DFT results

trigonal SiGe4C (space group No. 156), at 3 GPa
functional: GFN1-xTB (tight binding)
calculated bandgap: 0.00 eV

MgZnSe2 (space group R3m), -3% biaxial strain in the (0001) plane
functional: PBEsol
strain energy E_s: 14.85 meV/atom
avg. in-plane stress (+ = tension): -3.303 GPa

KYTe2 (space group R-3m)
functional: HSE06
mean atomic volume: 35.7 Å³/atom

triclinic SbAs3O4F4 (space group No. 1)
functional: rVV10
m_h* (harmonic average over directions): 1.774 m_0
G_Hill: 10.46 GPa
Hill Young's modulus E_H: 26.20 GPa
Γ-point frequency of the computational cell's topmost phonon branch: 714.0 1/cm
mixing energy relative to AsOF and SbOF in the P21 structure: 1.903 meV/atom
polycrystalline Poisson's ratio ν (Hill average): 0.252

orthorhombic Pb3SnC2Ge2 (space group No. 25), +0.8% biaxial strain in the (001) plane
functional: r2SCAN
calculated bandgap: 0.00 eV

hexagonal Ti5Mg (space group No. 187)
functional: PBEsol+DMFT
largest persistent d-electron local moment in the paramagnet: 0.188 μ_B
maximum instantaneous local moment of a d shell: 1.722 μ_B
m*/m_band: 1.208

Ni2CuGa (space group P4/mmm)
functional: PET-OMat-S (machine-learned potential)
minimum optical phonon frequency ω_min at the Γ point (imaginary modes negative): 150.3 1/cm

orthorhombic CoZnTi4N2 (space group No. 38), +2.4% biaxial strain in the (010) plane
functional: BEEF-vdW
density of states within about 0.2 eV of the Fermi energy: 0.652 states/eV per atom

monoclinic AuBrCl (space group No. 11)
functional: rVV10
mean atomic volume: 27.4 Å³/atom

monoclinic GeIBr2 (space group No. 12), at 4 GPa
functional: r2SCAN+D3(BJ)
calculated bandgap: 2.16 eV

CeAu2Si2 (space group I4/mmm)
functional: HSE06
density of states within about 0.2 eV of the Fermi energy: 0.786 states/eV per atom
spin polarisation in the vicinity of the Fermi level: 73.31 %
maximum local spin moment: 0.946 μ_B
measured: ordered moment = 1.29 μB (for Ce, 5 K, ordered moment of the A-type antiferromagnet)

rhombohedral ZnHg2Cd2Se5 (space group No. 160), +2.4% biaxial strain in the (10-10) plane
functional: LDA
strain energy E_s: 6.560 meV/atom
avg. in-plane stress (+ = tension): 1.661 GPa

tetragonal Au2LaGe2 (space group No. 139)
functional: MACE-MPA-0 (machine-learned potential)
mean atomic volume: 21.4 Å³/atom

cubic PbIrScMg (space group No. 216)
functional: PBEsol
remark: without LO-TO splitting
maximum zone-center phonon frequency (no LO-TO splitting): 282 1/cm

MnIr4 (space group I4/m)
functional: r2SCAN
remark: not the ground state
net magnetic moment μ: 0.68 μB/atom

Ga3P2Sb (space group P-4m2), on the lattice of Al3P2Sb
functional: PBEsol
calculated bandgap: 0.37 eV
measured: Ga3P2Sb (alloy, F-43m): band gap = 1.65 eV (film)

tetragonal IrLiTl2Cl6 (space group No. 87)
functional: PBEsol
mean atomic volume: 23.0 Å³/atom

LaCd2HgSi (space group I4mm)
functional: HISS
mean atomic volume: 23.3 Å³/atom

8H-SiC (space group P63mc), +1.5% uniaxial strain along [0001]
functional: HSE06+BSE
589 nm refractive index with excitonic contributions included: 2.734
measured: unstrained SiC (α, P63mc): refractive index = 2.63

trigonal MgBaO2 (space group No. 152)
functional: PBEsol
E_f: -2.68 eV per atom

monoclinic SnSiC2 (space group No. 8)
functional: PET-OMat-S (machine-learned potential)
mean atomic volume: 13.5 Å³/atom

tetragonal NiRu2 (space group No. 139), on the lattice of Ru2Pt
functional: r2SCAN+rVV10
ρ_0λ within the basal plane: 4.704 10⁻¹⁶ Ω m²
ρ × λ parallel to the c axis: 8.362 10⁻¹⁶ Ω m²

orthorhombic Zr2NbCN2 (space group No. 44)
functional: PET-OMAD-S (machine-learned potential)
bulk modulus: 249 GPa

rhombohedral WY6O12 (space group No. 148), +1.2% uniaxial strain along [0001]
functional: PBEsol
mean atomic volume: 13.3 Å³/atom
measured: unstrained WY6O12 (R-3): volume = 13.45 Å³/atom (diffraction)